monoclinic NaTlTeSe4 in Cm, No. 8 by DFT-r2SCAN (remark: doubtful) => mean electronic relative permittivity 10.76, long-wavelength refractive index (mean over directions) 3.280
tetragonal BeMg2ZnS4 in P-42m, No. 111 by DFT-r2SCAN => mean electronic relative permittivity 4.455, long-wavelength refractive index (mean over directions) 2.111, birefringence (extraordinary less ordinary index) -0.032
NaLi2Lu3S6 in C2/m by r2SCAN+D4 => mean electronic relative permittivity 5.217, long-wavelength refractive index (mean over directions) 2.284
CsKRb2Li4Te4 in I4mm by r2SCAN+D4 => mean electronic relative permittivity 4.158, long-wavelength refractive index (mean over directions) 2.039, birefringence (extraordinary less ordinary index) -0.069
KVCl6 in R-3, on the lattice of RbVCl6 by DFT-r2SCAN (remark: doubtful) => mean electronic relative permittivity 4.636, long-wavelength refractive index (mean over directions) 2.153
trigonal CsKZrF6 in P312, No. 149, -3% equibiaxial strain in (10-10) by DFT-r2SCAN => mean electronic relative permittivity 1.904, long-wavelength refractive index (mean over directions) 1.380
tetragonal LuMgNO in P4/mmm, No. 123, +1% equibiaxial strain in (110) by DFT-r2SCAN (remark: doubtful) => mean electronic relative permittivity 5.834, long-wavelength refractive index (mean over directions) 2.415
cubic MgZnTl2F6 in Fm-3m, No. 225 by DFT-r2SCAN => mean electronic relative permittivity 3.153, long-wavelength refractive index (mean over directions) 1.776, birefringence (extraordinary less ordinary index) 0.000
Li2ScBiTe4 in P2/m by DFT-PBEsol (remark: doubtful) => mean electronic relative permittivity 13.45, long-wavelength refractive index (mean over directions) 3.667
orthorhombic BeZnTe2 in Pmc21, No. 26 by DFT-r2SCAN => mean electronic relative permittivity 7.273, long-wavelength refractive index (mean over directions) 2.697
monoclinic Sr3Al2As4 in C2/c, No. 15 by r2SCAN+D3(BJ) => mean electronic relative permittivity 7.981, long-wavelength refractive index (mean over directions) 2.825
rhombohedral Li4AgCl5 in R3m, No. 160 by r2SCAN+D3(BJ) => mean electronic relative permittivity 2.615, long-wavelength refractive index (mean over directions) 1.617, birefringence (extraordinary less ordinary index) 0.001
monoclinic InAlBP3 in Cm, No. 8 by DFT-PBEsol (remark: doubtful) => mean electronic relative permittivity 10.87, long-wavelength refractive index (mean over directions) 3.296
Mg3N2 in R-3c by HLE16 => mean electronic relative permittivity 5.169, long-wavelength refractive index (mean over directions) 2.273 [observed: Mg3N2 (Ia-3): refractive index 2.3 (film, at 886 nm, spectroscopic ellipsometry)]
tetragonal K2ZnSnTe4 in I-42m, No. 121 by DFT-PBEsol (remark: doubtful) => mean electronic relative permittivity 9.002, long-wavelength refractive index (mean over directions) 3.000
monoclinic MgCdS2 in Pm, No. 6 by DFT-r2SCAN => mean electronic relative permittivity 4.246, long-wavelength refractive index (mean over directions) 2.061